## Nb₃In intermetallic in Pm3̄n, (001) biaxial strain, ε = -1%
PET-OMAD-S (machine-learned potential) results
volume per atom: 18.1 Å³ per atom
lab value: unstrained Nb3In (Pm-3n): volume 18.64 Å³/atom (diffraction)

## SnGeSSe₃ in P2₁/m, (100) biaxial strain, ε = +1.5%
r2SCAN+D3(BJ) results
volume per atom: 24.3 Å³ per atom

## silver indium telluride AgInTe₂ in P2₁
SevenNet-l3i5 (machine-learned potential) results
volume per atom: 35.2 Å³ per atom
lab value: AgInTe2 (I-42d): volume 33.02 Å³/atom (diffraction)

## NbWRu₂Rh₂ intermetallic in Imm2
SevenNet-0 (machine-learned potential) results
volume per atom: 15.3 Å³ per atom